Calculated properties

We ran DFT-PBEsol on SrIrNi (Imma) (+1.6% [100] uniaxial strain, lateral dimensions fixed) and found that its average DOS within approximately ±0.2 eV of the Fermi level is 0.758 states/eV per atom, its E(ε) − E(0) is 3.340 meV/atom and its stress along the uniaxial loading direction (positive for tension) is 3.465 GPa.

When Mg5PbSSe5 (R3) is calculated with DFT-r2SCAN, the incompressibility is 45 GPa.

We ran r2SCAN+D3(BJ) on As4SO7 (P-1) and found that its mean atomic volume is 16.2 Å³ per atom.

We ran DFT-PBEsol on Hf3MnPd12 (P4/mmm) and found that its mean atomic volume is 15.2 Å³ per atom.

When Ge13SiC2 (Cm) is calculated with HISS, the mean atomic volume is 19.1 Å³ per atom.

When Co3NiCu2 (P4mm) (+1% equibiaxial strain in (001), other strain components zero) is calculated with DFT-PBEsol, the net magnetization is 0.90 μ_B/atom.

When Nb2Co3Cu (R-3m) is calculated with DFT-PBEsol (remark: without LO-TO splitting), the maximum zone-center phonon frequency (no LO-TO splitting) is 388 cm^-1.

We ran MACE-MPA-0 (machine-learned potential) on Cr2Rh2C (R-3m) and found that its formation energy from the elements is -0.14 eV per atom.

We ran DFT-HSE06 on Ga2CrTeO8 (Cmmm) (-2.4% biaxial strain in the (001) plane) and found that its computed VBM–CBM gap is 2.19 eV.

When LiAg2TaSe4 (P222) is calculated with DFT-PBEsol, the ΔE relative to the P-42m configuration is 62.57 meV/atom.

When NbCoNi2Si5 (Imm2) is calculated with SOGGA11, the formation energy from the elements is -0.36 eV per atom.

When Ca2Sc3S6 (C2/m) is calculated with MACE-MPA-0 (machine-learned potential), the formation energy from the elements is -2.03 eV per atom.

When Cs2VI5Br (I4mm) is calculated with PBEsol+DMFT, the long-time d-shell moment in the paramagnet (maximum over sites) is 1.234 μ_B, the maximum short-time (τ = 0) d-shell moment is 1.851 μ_B and the quasiparticle mass enhancement factor m*/mb is 3.446.

We ran MACE-MPA-0 (machine-learned potential) on Ag5Pt2 (I4/mmm) and found that its elastic stiffness c44 is 47.55 GPa, its νH is 0.344, its polycrystalline longitudinal elastic wave velocity vl is 3.530 km/s, its transverse wave speed cT in a polycrystalline solid is 1.722 km/s and its ΘD (elastic) is 223.4 K.

In experiments on C26H10F4S4 (P21/c) at ambient pressure, the volume is 11.46 Å³/atom (113 K, diffraction). We ran r2SCAN+D3(BJ) on C26H10F4S4 (P21/c) (at 1.5 GPa) and found that its mean atomic volume is 10.3 Å³ per atom.

We ran BLYP on Rb3FeH6 (Fm-3m) and found that its mean atomic volume is 17.2 Å³ per atom.

When Ag3Cu3Al (R3m) is calculated with SevenNet-l3i5 (machine-learned potential), the mean atomic volume is 15.1 Å³ per atom.

We ran MACE-MPA-0 (machine-learned potential) on Ba2PrRuO6 (P4/mmm) (P4/mmm site ordering, fraction of unlike pairs = 67%) and found that its mean atomic volume is 16.4 Å³ per atom.

We ran DFT-r2SCAN on Nb2VN3 (R32) (+1.6% strain applied along the [1-100] axis) and found that its cell parameter along the c axis is 8.393 Å, its volumetric mass density is 7.537 g/cc, its avg. NN distance rNN is 2.165 Å, its minimum distance from V to its nearest neighbors is 2.167 Å, its maximum first-shell V–neighbour separation r_max is 2.191 Å and its mean strain normal to the load axis is -0.361 %.

When H4NiO2I2 (Pmna) (pressure: 2.5 GPa) is calculated with rev-vdW-DF2, the mean atomic volume is 14.1 Å³ per atom.

When WTaSi4C6 (P3m1) is calculated with DFT-r2SCAN, the mean atomic volume is 11.4 Å³ per atom.

We ran PET-OMat-S (machine-learned potential) on Sn4SbAs2 (P1) (remark: doubtful: it relaxed to a cell whose proportions differ from the given one's by over 8%) and found that its incompressibility is 33 GPa.

We ran GAM on Nb9Cu (Cmmm) and found that its mean atomic volume is 17.8 Å³ per atom.

When HgCd3S3Te (P3m1) is calculated with DFT (LDA) (remark: doubtful: it includes the strain energy of another functional's geometry), the formation energy from the elements is -0.43 eV per atom.